We ran DFT (PBEsol) on Sr2YAgSe4 [P2/m, no. 10] (at 4 GPa) and found that its min. optical phonon freq. at Γ (imag. as negative) is 16.84 1/cm.

We ran DFT (PBEsol) on AgC2N3 [Pnma] (-3% uniaxial strain along [001]) and found that its V/N is 15.2 Å³ per atom. Measurements on unstrained AgC2N3 (Pnma) find a volume of 14.53 Å³/atom (diffraction).